Simulation summary

Formula & Space group & System & experimental value & Theory & Remark & Result \\
\hline
Mg$_4$NiO$_5$ & R$\bar{3}$m & temperature: 300 & - & Boltzmann equation in r²SCAN+U & - & average phonon linewidth-to-frequency ratio at 300 K from the Boltzmann transport equation with r2SCAN+U 0.86 %; relative contribution of phonon coherences to the lattice thermal conductivity at 300 K (BTE, r2SCAN+U) 2.52 % \\
KCo$_2$As$_2$ & I4/mmm & - & - & r2SCAN & - & formation enthalpy -0.37 eV/atom \\
Y$_2$Sn$_2$O$_5$S$_2$ & I4/mmm & - & - & r²SCAN+rVV10 & - & calculated band gap 1.47 eV \\
orthorhombic lutetium manganite & - & - & ordered moment = 3.37 μB (for Mn, 8 K, neutron powder diffraction) & r²SCAN+U & - & maximum local magnetic moment 3.34 μB; magnetization 0.85 T; energy advantage of parallel spin alignment over the best alternative arrangement 4 meV per magnetic atom \\
PbLa$_2$ZnS$_5$ & I4/mcm & - & - & HSE06 & - & calculated E$_g$ (direct) 2.19 eV \\
Pd$_2$AgCd & I4/mmm & - & - & r2SCAN & - & cell volume per atom 16.5 Å3/atom \\
KAlTe$_2$ & I$\bar{4}$2d & - & - & HSE06 & - & calculated band gap 2.94 eV \\
Be$_2$SnGeP$_4$ & I$\bar{4}$ & - & - & HSE06 with spin-orbit coupling where it matters, at 300 K & - & HSE06 density-of-states hole mass m$_{dh}$ 0.46 m_0 \\
KPrSnTe$_3$(0001) & P3m1 & - & - & r²SCAN+rVV10 & - & surface formation energy 0.37 J m⁻² \\
ordered Sn$_{0.25}$Ge$_{0.75}$S & R3 & - & - & r²SCANh, of the electrons alone, at long wavelengths & - & refractive index anisotropy (Δn) 0.070; real part of the refractive index 2.865 \\
RaSnF6(11-20) & No. 148 & - & - & r2SCAN & - & surface formation energy 0.29 J m⁻² \\
InPS$_4$ & I$\bar{4}$ & - & - & r2SCAN & - & r2SCAN high-frequency relative permittivity 5.32 \\
Ba$_3$LaZr$_2$Ti$_2$N$_8$ & Cm & - & - & r²SCAN+rVV10 & - & formation enthalpy -1.61 eV/atom \\
SmMnSbO & P4/nmm & - & - & Boltzmann equation in r²SCAN & without scattering by spins & ratio of the largest to the smallest principal lattice thermal conductivity at 300 K calculated with r2SCAN 2.5; lattice thermal conductivity along the least conductive direction at 300 K (r2SCAN) 2.90 W m-1 K-1; average lattice thermal conductivity at 300 K from the Boltzmann transport equation with r2SCAN 5.85 W m-1 K-1 \\
vaterite calcium carbonate (Cc model) & - & (31$\bar{3}$) face & CaCO3 (R-3c): surface energy = 0.23 J/m² (single crystal, 298 K) & r2SCAN & - & surface formation energy 0.81 J m⁻² \\
ScV2MoC3H & C2/m & (100) surface & - & r2SCAN & - & work function 3.58 eV \\
Cu2ZnSiSe4 & I-4 & - & Cu2ZnSiSe4 (Pmn21): density = 5.25 g/cm³ & r2SCAN & - & mass per unit volume 5.28 g/cm3; energy relative to competing phases -2 meV/atom; cohesive energy of the solid 3.50 eV/atom \\
Sb$_8$Te$_9$ & P$\bar{3}$m1 & - & - & HSE06 with spin-orbit coupling & - & E$_g$ (HSE06+SOC) 0.00 eV; signed inversion gap at the HSE06 level (positive if normal, negative if inverted) -0.17 eV; HSE06 topological band gap 0.00 eV \\
CaFeSbO5 & C2/c & - & - & r²SCAN+U & without LO-TO splitting & highest-frequency Γ mode without LO–TO splitting 817 cm-1 \\
AlB2 & P6/mmm & - & bulk modulus = 170 GPa & r2SCAN & - & bulk modulus 194 GPa \\
KPbTiTaO$_6$ & P4/mmm & - & - & r2SCAN & - & cell volume per atom 12.5 Å3/atom \\
CmScRh$_2$ & P4/mmm & - & - & r2SCAN & - & shear modulus G 36 GPa; Young's modulus 100 GPa \\
Sb$_4$O$_4$BrF$_3$ & Pc & - & - & Meep, on r²SCAN+rVV10 with the gap of HSE06 & - & extinction ratio of the wire grid at 193 nm 48.1 dB; WGP transmittance at 193 nm 28 % \\
PtTe & R$\bar{3}$m & - & - & r²SCAN+D4 & - & max. eigenvalue of the ω$_p$ tensor 5.35 eV; resistivity scaling figure of merit ρ$_0$ × λ 15.0 10⁻¹⁶ Ω m²; ρ$_{0λ}$ along the optimal transport axis 11.7 10⁻¹⁶ Ω m²; ρλ along the worst axis 34.6 10⁻¹⁶ Ω m²; mean plasma frequency ω$_p$,∥ parallel to the layers 5.35 eV \\
Al$_4$GeSiAs$_4$ & Pmn2$_1$ & - & - & HSE06 & - & cell volume per atom 22.7 Å3/atom \\
GaAl(BO$_3$)$_2$ & R$\bar{3}$ & temperature: 300, grain: 20 & - & Boltzmann equation in r²SCAN & - & average lattice thermal conductivity at 300 K from the Boltzmann transport equation with r2SCAN 20.79 W m-1 K-1; lattice thermal conductivity along the least conductive direction at 300 K (BTE, r2SCAN) 19.62 W m-1 K-1; κ$_L$ anisotropy (max/min) at 300 K from the r²SCAN phonon BTE 1.09; ⟨Γ/ω⟩ (phonon BTE, r2SCAN, 300 K) 0.82 %; r2SCAN BTE coherent share of κ$_{lat}$ at 300 K 1.65 %; mean phonon thermal conductivity κ$_{ph}$ at 300 K and 20 nm grain size calculated with the r2SCAN functional 7.6 W m-1 K-1 \\
LiAl$_4$ & I4/m & - & - & r2SCAN & - & cell volume per atom 16.1 Å3/atom \\
Ca$_3$Mg$_6$Si$_5$ & P6$_3$/m & carriers: holes, per-atom: 0.05 & - & r2SCAN & - & r2SCAN superconducting transition temperature at a doping of 0.05 holes per atom 1.1 K; superconducting critical temperature T$_c$ at a hole doping of 0.05 per atom (anisotropic theory, r2SCAN) 1.4 K; r2SCAN electron-phonon coupling constant λ at a doping of 0.05 holes per atom 0.43; r2SCAN ω$_{ln}$ for hole doping of 0.05 per atom 17.5 meV \\
calcium bismuth tantalate (CaBi$_2$Ta$_2$O$_9$) & C2/m & - & - & HSE06 & - & calculated band gap 3.63 eV \\
BaHg2Zn2S5 & P2221 & - & - & r²SCAN+rVV10 & - & formation enthalpy -0.93 eV/atom \\
Ra$_3$Sn$_2$O$_5$S$_2$(001) & I4/mmm & - & - & r²SCAN+rVV10 & - & surface formation energy 0.32 J m⁻² \\
CaTe$_2$(201) & Pa$\bar{3}$ & - & - & r2SCAN & - & surface formation energy 0.43 J m⁻² \\